When cubic spinel CuRh2O4 (-1.5% uniaxial strain along [110]) is calculated with AM05, the largest on-site spin moment is 0.140 μB. When CuRh2O4 (I41/amd) is measured, the ordered moment is 0.56 μB (for Cu, reduced by quantum fluctuations, at 4 K, by neutron diffraction, on a powder).
We ran PBE+U on tetragonal Ba2SrV2O6 (barium strontium vanadium oxide) (#139) and found that its largest on-site spin moment is 1.870 μB.
We ran PBE on rhombohedral Fe10Bi4As (iron bismuth arsenide) (#166) and found that its largest on-site spin moment is 2.610 μB.
When orthorhombic MnNiSiO4 (#62) is calculated with r2SCAN, the largest on-site spin moment is 4.540 μB.
We ran PBEsol+U on cubic Mn2AlTaO6 (manganese aluminum tantalum oxide) (#225) (on the lattice of Mg2AlTaO6) and found that its largest on-site spin moment is 4.760 μB.
We ran rev-vdW-DF2 on monoclinic MnCl2 (manganese chloride) (#12) (+2.25% shear strain between [100] and [010]) and found that its largest on-site spin moment is 4.401 μB, its strain energy Es is 0.676 meV/atom and its tangential stress is 0.433 GPa.
We ran HSEsol on a freestanding sheet of CaCuCl4 (calcium copper chloride) and found that its largest on-site spin moment is 0.669 μB.
We ran PBE+U on MgCoGaO4 (Imma) and found that its largest on-site spin moment is 0.000 μB.
When NbV3O8 (Cm) is calculated with PBEsol (remark: doubtful), the largest on-site spin moment is 1.115 μB.
When tetragonal CsMn4O8 (cesium manganese oxide) (#87) is calculated with PBE+U, the largest on-site spin moment is 3.540 μB.
We ran PBE+U on monoclinic CuCrO2 (copper chromium oxide) (#12) (at 20 GPa) and found that its largest on-site spin moment is 2.264 μB. When CuCrO2 (R-3m) is measured, the ordered moment is 2.8 μB (for Cr, give or take 0.2, the largest moment of an elliptical helix, at 5 K, by neutron diffraction, on a single crystal).
When a freestanding sheet of CoCl2 (cobalt chloride) (-0.75% uniaxial strain along a shortest lattice vector) is calculated with HSE03, the largest on-site spin moment is 2.648 μB.
We ran PBE on tetragonal Fe4V4Si7 (iron vanadium silicide) (#139) and found that its largest on-site spin moment is 0.890 μB.
We ran PBEsol on trigonal Fe-Co-Ni compound FeCo3Ni2 (#156) and found that its largest on-site spin moment is 2.314 μB.
When orthorhombic Cr2Fe2Zr2Si5 (chromium iron zirconium silicide) (#72) is calculated with PBE, the largest on-site spin moment is 1.490 μB.
When hexagonal Y2CoMnO6 (yttrium cobalt manganese oxide) (#187) is calculated with LDA, the largest on-site spin moment is 3.524 μB.